Task: estimate the r2SCAN+rVV10 result for a Pt-on-W substitution (PtW) in 2H-tungsten diselenide (1 out of 8).
Answer: a-axis length 3.360 Å, unit-cell edge length c 13.18 Å, mean dopant-site bond length (CN = 6) 2.557 Å and ΔV/V (per-atom volumes) 2.118 %

Q: What does DFT-r2SCAN give for a Co-on-Cu substitution (CoCu) (next to 1 Au, 1 Cu and 6 Sn) in rhombohedral AuCuSn2 (R-3) (1 out of 6)?
A: The a-axis length is 7.305 Å, the unit-cell edge length c is 15.99 Å, the mean dopant-site bond length (CN = 8) is 2.630 Å and the ΔV/V (per-atom volumes) is -1.312 %.

Q: What does DFT-r2SCAN give for rhombohedral Cd2Zn2S3Se (R3m)?
A: The a-axis length is 4.021 Å and the unit-cell edge length c is 39.78 Å.

Task: estimate the DFT-PBEsol result for rhombohedral Ba2RhNi2 (R-3m).
Answer: a-axis length 4.230 Å, unit-cell edge length c 27.57 Å, volumetric mass density 5.770 g cm⁻³, mean distance to the closest neighbouring atom 2.571 Å and closest atom–atom distance 2.463 Å

Task: estimate the DFT-r2SCAN result for S substituting for O (site 1 of 4) in K3V5O14 (P31m) (1 in 28).
Answer: a-axis length 8.650 Å, unit-cell edge length c 5.269 Å, mean nearest-neighbor distance d_NN of the dopant site 2.078 Å and ΔV/V (per-atom volumes) 4.183 %

Q: What does DFT-r2SCAN give for P substituting for Te (site 2 of 2) in Sn2AsTe (P-3m1) (1 in 9)?
A: The a-axis length is 4.192 Å, the unit-cell edge length c is 21.42 Å, the mean dopant-site bond length (CN = 6) is 2.920 Å and the ΔV/V (per-atom volumes) is -1.964 %.

Task: estimate the DFT-PBEsol result for trigonal TlGeSbBr6 (P312).
Answer: a-axis length 7.136 Å and unit-cell edge length c 7.132 Å

Task: estimate the DFT-r2SCAN result for a Ru-on-Ta substitution (Ru_Ta) in trirutile Ta2VO6 (1 out of 8) (remark: not the ground state).
Answer: a-axis length 4.733 Å, unit-cell edge length c 9.047 Å, mean dopant-site bond length (CN = 6) 2.057 Å and ΔV/V (per-atom volumes) -2.329 %

Q: What does DFT-r2SCAN give for an Al-on-Sn substitution (AlSn) in tetragonal Cd2SnSe4 (I-4) (1 out of 5)?
A: The a-axis length is 5.833 Å, the unit-cell edge length c is 11.74 Å, the mean dopant-site bond length (CN = 4) is 2.405 Å and the ΔV/V (per-atom volumes) is -1.660 %.

Q: What does DFT-r2SCAN give for an In-on-vanadium substitution (In_V) (site 1 of 2) in hexagonal V4GaSiN2 (P-6m2) (1 out of 16)?
A: The a-axis length is 2.927 Å, the unit-cell edge length c is 12.56 Å, the mean dopant-site bond length (CN = 3) is 2.381 Å and the ΔV/V (per-atom volumes) is 3.182 %.

Q: What does DFT-r2SCAN give for orthorhombic V5Al (Cmmm)?
A: The a-axis length is 4.320 Å, the b-axis lattice constant is 12.37 Å, the unit-cell edge length c is 3.048 Å, the volumetric mass density is 5.744 g cm⁻³, the mean distance to the closest neighbouring atom is 2.515 Å and the closest atom–atom distance is 2.483 Å.

Task: estimate the r2SCAN+D3(BJ) result for HfSTe (P21/m).
Answer: a-axis length 6.556 Å, b-axis lattice constant 3.811 Å and unit-cell edge length c 6.696 Å

Task: estimate the DFT-HSE06 result for orthorhombic CdHgSSe (Pmn2_1).
Answer: a-axis length 4.269 Å, b-axis lattice constant 7.383 Å, unit-cell edge length c 6.962 Å, volumetric mass density 6.417 g cm⁻³, mean distance to the closest neighbouring atom 2.577 Å and closest atom–atom distance 2.546 Å

Q: What does DFT-r2SCAN give for a Sn-on-Sb substitution (SnSb) in hexagonal Ti10Al3Sb3 (P-62m) (1 out of 6)?
A: The a-axis length is 7.870 Å, the unit-cell edge length c is 5.310 Å, the mean dopant-site bond length (CN = 11) is 2.868 Å and the ΔV/V (per-atom volumes) is 0.182 %.

Task: estimate the DFT-HSE06 result for orthorhombic Ca2LaTaN4 (Pmn2_1).
Answer: a-axis length 7.682 Å, b-axis lattice constant 6.747 Å and unit-cell edge length c 5.421 Å

Task: estimate the DFT-PBEsol result for DyCuAs2 (P4/nmm).
Answer: a-axis length 3.862 Å, unit-cell edge length c 9.684 Å, volumetric mass density 8.644 g cm⁻³, mean distance to the closest neighbouring atom 2.645 Å and closest atom–atom distance 2.470 Å
As measured, DyCuAs2 (P4/nmm) has a = 3.884 Å (powder X-ray diffraction).

Q: What does DFT-r2SCAN give for a Nb-on-Co substitution (Nb_Co) in A15 V3Co (1 out of 8)?
A: The a-axis length is 4.653 Å, the mean dopant-site bond length (CN = 12) is 2.668 Å and the ΔV/V (per-atom volumes) is 2.470 %.

Q: What does DFT-PBEsol give for Co substituting for Fe in Cs2RbFeF6 (Fm-3m) (1 in 4)?
A: The a-axis length is 9.176 Å, the mean dopant-site bond length (CN = 6) is 1.929 Å and the ΔV/V (per-atom volumes) is -0.274 %.

Task: estimate the DFT-PBEsol result for monoclinic Sr2Ga2Al (C2/m).
Answer: a-axis length 11.38 Å, b-axis lattice constant 4.592 Å, unit-cell edge length c 11.35 Å, volumetric mass density 4.377 g cm⁻³, mean distance to the closest neighbouring atom 2.913 Å and cell angle beta (conventional cell) 119.1 °

Q: What does DFT-r2SCAN give for a Ga-on-Al substitution (GaAl) (next to 6 Al, 2 Pt and 6 Ru) in orthorhombic Ru3PtAl4 (Pmmm) (1 out of 16)?
A: The a-axis length is 3.042 Å, the b-axis lattice constant is 4.197 Å, the unit-cell edge length c is 8.427 Å, the mean dopant-site bond length (CN = 14) is 2.774 Å and the ΔV/V (per-atom volumes) is 0.129 %.

Task: estimate the DFT-r2SCAN result for La substituting for Sr in SrMgAuAg (R3m) (1 in 13).
Answer: a-axis length 4.707 Å, unit-cell edge length c 15.79 Å, mean dopant-site bond length (CN = 14) 3.497 Å and ΔV/V (per-atom volumes) -0.649 %

Task: estimate the DFT-HSE06 result for a Lu-on-La substitution (LuLa) (7-fold site) in orthorhombic La3BiO7 (Cmcm) (1 out of 12).
Answer: a-axis length 7.811 Å, b-axis lattice constant 11.08 Å, unit-cell edge length c 7.928 Å, mean dopant-site bond length (CN = 7) 2.349 Å and ΔV/V (per-atom volumes) -1.485 %

Task: estimate the DFT-r2SCAN result for Cd substituting for Au in BaAu2Sn (R-3m) (1 in 16).
Answer: a-axis length 4.795 Å, unit-cell edge length c 16.97 Å, mean dopant-site bond length (CN = 10) 3.230 Å and ΔV/V (per-atom volumes) 0.770 %

Task: estimate the r2SCAN+rVV10 result for a Re-on-Ga substitution (ReGa) in rhombohedral gallium(II) sulfide (GaS) (R-3m) (1 out of 14).
Answer: a-axis length 3.593 Å, unit-cell edge length c 23.20 Å, mean dopant-site bond length (CN = 4) 2.311 Å and ΔV/V (per-atom volumes) -0.013 %